Q: What does PET-OMat-S (machine-learned potential) give for YCo4Al8 (space group I4/mmm)?
A: The K0 is 127 GPa.

Q: What does RPBE give for tetragonal CuCo4Ta2Ti3 (space group P4mm) (constrained to the Ti3Ta2Ru4Cu lattice)?
A: The electronic DOS in a window of about ±0.2 eV centered on the Fermi energy is 0.887 states/eV per atom, the spin polarisation near the Fermi level is 40.87 % and the maximum local spin moment is 1.316 Bohr magnetons.

Task: estimate the PBE+D2 result for hexagonal Na3Sb (space group P63/mmc).
Answer: theoretical Eg (direct) 0.693 eV
Experiment gives it a band gap of 1.1 eV (α).

Task: estimate the GGA-PBEsol result for tetragonal Bi2YO4Cl (space group P4/mmm) (biaxial ε∥ = +1.5%, (110) plane).
Answer: E_strained − E_unstrained 3.467 meV/atom and average of the two in-plane principal stresses (tension taken as positive) 2.465 GPa

Task: estimate the PBE+D3 result for monoclinic Bi2IBr (space group Cm).
Answer: hole effective mass (harmonic mean over directions) 0.516 m_0

Q: What does PET-MAD-S 1.6 (machine-learned potential) give for TiVSi4 (space group Amm2)?
A: The atomic volume is 13.3 Å³ per atom.

Task: estimate the GW (G0W0@PBEsol) result for zincblende AlP (space group F-43m).
Answer: theoretical band gap Eg 2.35 eV
In the lab, AlP (F-43m) shows a band gap of 2.43 eV (zincblende, 300 K, indirect).

Task: estimate the DFT-LDA result for monoclinic Sn4Ni3 (space group C2/m) (at a pressure of 1.5 GPa).
Answer: atomic volume 16.7 Å³ per atom
In experiments on Sn4Ni3 (C2/m) at ambient pressure, the volume is 17.86 Å³/atom (diffraction).

Q: What does DFT-LDA give for trigonal VSn2Te3S2Se (space group P3m1)?
A: The magnetization M is 0.13 μ_B/atom.

Q: What does rev-vdW-DF2 give for cubic Sn (space group Pm-3m)?
A: The electronic DOS in a window of about ±0.4 eV centered on the Fermi energy is 0.591 states/eV per atom.

Task: estimate the DFT-LDA result for HInO2 (space group Pnnm).
Answer: E_f -1.76 eV per atom

Q: What does MACE-MPA-0 (machine-learned potential) give for hexagonal Cu2TeSe (space group P-6m2) (biaxial ε∥ = -2%, (0001) plane) (remark: doubtful: it relaxed to a cell whose proportions differ from the given one's by over 8%)?
A: The lowest zone-centre optic mode frequency (negative when imaginary) is 75.72 1/cm.

Q: What does GGA-PBE give for orthorhombic InV2Nb (space group Ama2)?
A: The a is 5.072 Å, the unit-cell parameter b is 6.863 Å, the lattice constant c is 7.685 Å, the D_calc is 7.686 g/cm^3, the average nearest-neighbor distance is 2.625 Å and the minimum distance from Nb to its nearest neighbors is 2.587 Å.

Q: What does r2SCAN meta-GGA give for BC8 Ge?
A: The D_calc is 5.706 g/cm^3, the average nearest-neighbor distance is 2.430 Å, the a is 6.967 Å and the mean distance d_avg of the 4 nearest atoms from the Ge site is 2.490 Å.
When Ge (Ia-3) is measured, the density is 5846 kg/m³ (δ, cubic, metastable, decompressed from high pressure) and a = 6.932 Å (BC8, 298 K, metastable, recovered from high pressure, powder X-ray diffraction).

Task: estimate the GGA-PBE result for trigonal Ti2CrN3 (space group P-3m1).
Answer: theoretical band gap Eg 0.00 eV

Q: What does GGA-PBE give for LiAgGeO3 (space group Pmm2)?
A: The E_f is -1.32 eV per atom.

Task: estimate the GFN1-xTB (tight binding) result for In4P3As (space group R-3m) (-2.4% biaxial strain in the (10-10) plane).
Answer: atomic volume 19.5 Å³ per atom

Q: What does r2SCAN meta-GGA give for trigonal Al3As2Sb (space group P3m1)?
A: The electron band mass is 0.33 m_0.

Q: What does GGA-PBE give for ZrO2 (space group Pca21)?
A: The a is 5.324 Å, the unit-cell parameter b is 5.101 Å, the lattice constant c is 5.130 Å, the D_calc is 5.874 g/cm^3, the average nearest-neighbor distance is 2.077 Å and the minimum distance from Zr to its nearest neighbors is 2.047 Å.
In the lab, it shows a = 5.26, b = 5.068, c = 5.077 Å (diffraction, on the paper's own axes). In the lab, ZrO2 (phase not stated) shows a density of 6.1 g/cm³ (ceramic, approximate value).

Task: estimate the GGA-PBE result for Al3Sn (space group Pm-3n) (remark: without LO-TO splitting).
Answer: top zone-centre optical mode 327 1/cm

Task: estimate the rev-vdW-DF2 result for trigonal HfZrS4 (space group P3m1).
Answer: theoretical band gap Eg 0.88 eV

Task: estimate the GGA-PBEsol result for monoclinic RuNi2FeSi4 (space group Pm) (at a pressure of 6 GPa).
Answer: a 5.431 Å, unit-cell parameter b 2.880 Å, lattice constant c 6.001 Å, D_calc 6.839 g/cm^3, average nearest-neighbor distance 2.291 Å and mean distance d_avg of the 6 nearest atoms from the Fe site 2.304 Å

Task: estimate the PBE+D3(BJ) result for alpha-CaF2 (uniaxial strain ∥ [001]: -1%).
Answer: lowest zone-centre optic mode frequency (negative when imaginary) 249.6 1/cm

Task: estimate the GGA-PBEsol result for cubic TiPbO3 (space group Pm-3m) (constrained to the PbZrO3 lattice) (remark: doubtful).
Answer: electron band mass 0.75 m_0